[DFT-PBEsol] ferroelectric sodium nitrite: length of lattice vector a = 3.548 angstrom, b = 5.418 angstrom, unit cell dimension c = 5.520 angstrom, ρ = 2.159 g/cm3, mean nearest-neighbour distance = 1.566 angstrom, d_min(O–first shell) = 1.267 angstrom; vs lab value: a = 3.502, b = 5.379, c = 5.521 Å (30 K, diffraction, on the paper's own axes), density 2.168 g/cm³ (body-centered orthorhombic)
[DFT-PBEsol] In₅Al₂PAs₆ (Imm2), -1.5% biaxial strain in the (001) plane (remark: doubtful: the gap is so narrow that the bands may be inverted): effective mass of electrons = 0.03 m_0
[DFT-r2SCAN] Lu₂IrCoC₂ (Pmmm): calculated band-gap energy = 0.00 eV
[DFT-PBEsol] WNb₂ (Fmmm) (remark: without LO-TO splitting): ω_max(Γ) = 211 cm⁻¹
[PBE0@PBE] strontium stannate (R-3): calculated band-gap energy = 5.20 eV; vs lab value: SrSnO3 (orthorhombic perovskite, Pnma): band gap 4.27 eV (indirect)
[DFT-PBEsol] monoclinic indium germanate, +5.4% shear strain between [100] and [010]: mean nearest-neighbour distance = 1.819 angstrom, d_min(O–first shell) = 1.734 angstrom, longest center-to-vertex distance in the O coordination polyhedron = 1.768 angstrom
[PET-OMat-S (machine-learned potential)] paratellurite (tellurium dioxide), -1.6% biaxial strain in the (001) plane: average volume per atom = 15.3 Å3/atom; vs lab value: unstrained TeO2 (P41212): volume 14.70 Å³/atom (diffraction)
[PBE+U] MgGdGe2 (I41/amd): E_f = -0.46 eV/atom